Calculated properties

When CrNiSb2 (space group P-3m1) is calculated with r²SCAN with spin–orbit coupling, the orbital moments (spins along c, Cr) is -0.011 μB and the orbital moments (spins along a, Cr) is -0.006 μB. We ran r²SCAN with spin–orbit coupling on Ni5Rh2Pt2 (space group C2/m) and found that its magnetic anisotropy constant is 0.13 MJ/m³ and its magnetic anisotropy energy is 0.013 meV per magnetic atom. We ran r²SCAN on KSr$_2$IrH$_8$ (space group P$\bar{3}$m1, trigonal) and found that its field gradient Vzz (Ir) is -1.52 ×10²¹ V/m², its field gradient's asymmetry (Ir) is 0.00, its quadrupole coupling size (Ir) is 30.1 MHz and its highest NQR line (Ir) is 15.0 MHz. We ran r²SCAN with spin–orbit coupling on electrons in the conduction band of AuInSnSe$_3$ (space group Cmcm, orthorhombic) (remark: The undoped crystal's own electrons and holes change the coefficient by 10 μV/K or more up to 10¹⁹ per cm³ at 600 K and up to 10¹⁹ at 900 K, and the second set's often at heavier doping and lower temperature too. Those values hang on the gap, and on giving electrons and holes the same relaxation time. r2SCAN usually makes a gap too narrow. HSE06 gives these bands a gap of 0.63 eV) and found that its Seebeck coefficient at 600 K (doping 1e+21 per cm³) is -74 μV/K. We ran GW (G0W0 from r²SCAN) on Ag$_4$Bi$_2$O$_5$ (space group Pnna, orthorhombic) and found that its computed band gap is 3.0 eV. We ran r²SCAN on TiTaCuAu (space group P4mm, tetragonal) and found that its field gradient Vzz (Au) is -15.9 ×10²¹ V/m², its field gradient's asymmetry (Au) is 0.00, its quadrupole coupling size (Au) is 210 MHz and its highest NQR line (Au) is 105 MHz. When YPtSb (space group F-43m) (on the r2SCAN structure) is calculated with G0W0 from r²SCAN, plus r²SCAN's shift by spin-orbit coupling, the computed least direct gap is 0.35 eV. Experiment gives it a band gap of 0.16 eV (high-temperature resistivity). We ran r²SCAN on Ti2WPt (space group P4/mmm) and found that its field gradient Vzz (Pt) is -27.8 ×10²¹ V/m² and its field gradient's asymmetry (Pt) is 0.00. When MnCoPt$_6$ (space group P4/mmm, tetragonal) is calculated with r²SCAN with spin–orbit coupling, the orbital moments (spins along c, Mn) is 0.030 μB, the orbital moments (spins along c, Co) is 0.042 μB, the orbital moments (spins along a, Mn) is 0.037 μB and the orbital moments (spins along a, Co) is 0.032 μB. When Pd$_3$Pt$_7$ (space group C2/m, monoclinic) is calculated with r²SCAN with spin–orbit coupling, the magnetic anisotropy constant is 0.70 MJ/m³, the magnetic anisotropy energy is 0.067 meV per magnetic atom, the magnetic anisotropy field is 8.8 T, the magnetic hardness parameter is 4.67 and the bound on the energy product is 8 kJ/m³. When the NiB–β-Ga$_2$O$_3$($\bar{2}$01) interface is calculated with r²SCAN with HSE06 band edges (remark: this method failed its lab check), the electron barrier is 0.25 eV and the hole barrier is 3.94 eV. We ran r²SCAN with spin–orbit coupling on Mn$_2$IrSi (space group I$\bar{4}$m2, tetragonal) and found that its magnetic anisotropy constant is 3.70 MJ/m³ and its magnetic anisotropy energy is 0.61 meV per magnetic atom. We ran r²SCAN+rVV10 on a vertical BiOBr/BiTeCl heterostructure of monolayers and found that its interface dipole is -0.005 eV. We ran r²SCAN+rVV10 on EuYbHg$_2$Bi$_4$ (space group I4mm, tetragonal) and found that its quadrupole coupling size (Hg) is 70.6 MHz and its highest NQR line (Hg) is 35.3 MHz. We ran r²SCAN+rVV10 with HSE06 band edges on the orthorhombic BiNbO$_4$(010)/trigonal Ba$_5$Nb$_4$O$_{15}$(0001) interface (remark: this method missed its lab check) and found that its valence offset (film less substrate) is 0.00 eV and its conduction offset (film less substrate) is -0.08 eV. When V$_6$FeRu$_5$ (space group Immm, orthorhombic) is calculated with r²SCAN with spin–orbit coupling, the orbital moments (spins along a, Fe) is 0.039 μB and the orbital moments (spins along c, Fe) is 0.039 μB.